Simulation summary

ordered Al₀.₈Ga₀.₂N [R3̄m] | DFT (r2SCAN) | formation enthalpy -1.19 eV per atom
As1 Ni1 S1 [Pmn2₁] | r2SCAN+rVV10 | formation enthalpy -0.44 eV per atom
LiBa4AuC2O10 [I-42m] | DFT (PBEsol) | bulk elastic modulus 74 GPa
Ge1 Mg2 O4 [Imma] | DFT (PBEsol) (remark: without LO-TO splitting) | highest-frequency Γ mode without LO–TO splitting 773 1/cm; vs experimental value: Ge1 Mg2 O4 (Fd-3m): highest zone-centre phonon = 777 cm⁻¹ (powder, Raman)
Al1 Ba1 Ni1 Pd1 [R3m] | DFT (r2SCAN) | ρ_0 × λ (∥ c) 44.49 10⁻¹⁶ Ω m²
Co2 Si1 [Fm3̄m], +2% biaxial strain in the (001) plane | DFT (PBEsol) (remark: without LO-TO splitting) | highest-frequency Γ mode without LO–TO splitting 421 1/cm
ordered In₀.₄Al₀.₆P [R3m], on the lattice of In2Al3As5 | DFT (r2SCAN) | mean nearest-neighbour distance 2.481 angstrom | avg. NN distance at the P site (4 neighbors) 2.534 angstrom
I4 K2 Se1 [I4/mmm], +2.25% shear strain between [001] and [110] | DFT (PBEsol) | strain energy 0.262 meV atom⁻¹ | shear stress 0.090 GPa
Al1 Ga2 P1 Sb2 [P3m1], -2% biaxial strain in the (10-10) plane | WC | DOS near E_F (about ±0.2 eV) 0.039 states/eV per atom
Lu1 Ni2 Si2 [I4/mmm] | hybrid DFT (HSE06) | V/N 14.3 Å3/atom
ordered Sr₂.₅Ca₀.₅MgAg₂ [I4/mmm] | DFT (r2SCAN) (remark: without LO-TO splitting) | highest-frequency Γ mode without LO–TO splitting 170 1/cm
Ag1 Al2 Ti1 [P4mm] | OFR2 | V/N 16.0 Å3/atom
Cd1 K2 Te2 [Ibam] | DFT (r2SCAN) (remark: doubtful) | conduction-band effective mass 0.24 m_e
Ba2Al [I4/mmm] | PET-MAD-S 1.6 (machine-learned potential) | elastic tensor component C44 7.79 GPa | Poisson's ratio (Hill) 0.201 | polycrystalline P-wave velocity 2.430 km/s | transverse elastic wave velocity in the polycrystal 1.487 km/s | elastic Debye temperature θ_D 137.5 K
SrCa3S4 [P4/mmm] | hybrid DFT (HSE06) | V/N 24.3 Å3/atom
O5 Sb1 V1 [C2/c] | DFT (PBEsol) | reciprocal of the direction-averaged inverse hole effective mass 3.476 m_e
Co1 K1 O2 [P4/nmm], +2% biaxial strain in the (001) plane | hybrid DFT (HSE06) (remark: not the ground state; doubtful: two programs disagree under PBEsol) | frequency of the lowest Γ-point optical mode (negative values denote imaginary frequencies) 102.7 1/cm
ScAgF4 [P4/mmm] | r2SCAN+D3(BJ)-ATM | V/N 12.5 Å3/atom
Hf2 Te6 Ti1 [P3̄m1], +2% biaxial strain in the (0001) plane, other dimensions held | HSE06+D3(BJ) | computed VBM–CBM gap 0.00 eV
ordered In₀.₇₅Al₀.₂₅P₀.₅As₀.₅ [P3m1], -4.5% uniaxial strain along [1-100], other dimensions held | DFT (PBEsol) (remark: without LO-TO splitting) | highest-frequency Γ mode without LO–TO splitting 394 1/cm
Al1 Cl6 Cr1 [R3̄] | DFT (r2SCAN) | V/N 20.5 Å3/atom
Al1 O6 Sc1 W1 [P3̄1c] | DFT (r2SCAN) | reciprocal of the direction-averaged inverse hole effective mass 2.053 m_e
WPtCd [P4/nmm], -1.5% biaxial strain in the (001) plane | DFT (r2SCAN) (remark: without LO-TO splitting) | highest-frequency Γ mode without LO–TO splitting 219 1/cm
half-Heusler HfRhBi | DFT (r2SCAN) | conduction-band effective mass 0.16 m_e
Cd1 Mg2 Se2 Te1 [Cmc2₁], -1% uniaxial strain along [100] | DD-RSH-CAM+SOC | computed VBM–CBM gap 3.15 eV
As1 La1 N1 Zn1 [R3m] | hybrid DFT (HSE06) | V/N 21.1 Å3/atom
Pt2Ge2TeS [P21], at 5 GPa | DFT (r2SCAN) | frequency of the lowest Γ-point optical mode (negative values denote imaginary frequencies) 95.14 1/cm
FeCo3S4 [I-42m] | rVV10 | DOS near E_F (about ±0.4 eV) 0.811 states/eV per atom | spin polarization P close to the Fermi level 10.63 % | Hill shear modulus 29.27 GPa | VRH-averaged elastic modulus E 73.44 GPa | Γ-point frequency of the computational cell's topmost phonon branch 392.7 1/cm | largest local magnetic moment (spin contribution) 0.480 Bohr magnetons
F6 Ge1 Sr1 [Fm3̄m] | BEEF-vdW | V/N 19.6 Å3/atom
Ba2 Rh2 Zn1 [R3̄m], -0.8% biaxial strain in the (0001) plane | DFT (PBEsol) (remark: doubtful: two programs disagree under PBEsol) | strain energy -1.906 meV atom⁻¹
cubic BaFeO3 [Pm-3m], at 3 GPa | DFT (r2SCAN) | frequency of the lowest Γ-point optical mode (negative values denote imaginary frequencies) 125.3 1/cm
RbK3S2 [P-4m2] | PET-OMAD-S (machine-learned potential) | elastic tensor component C44 8.13 GPa | Poisson's ratio (Hill) 0.288 | polycrystalline P-wave velocity 3.817 km/s | transverse elastic wave velocity in the polycrystal 2.082 km/s | elastic Debye temperature θ_D 213.1 K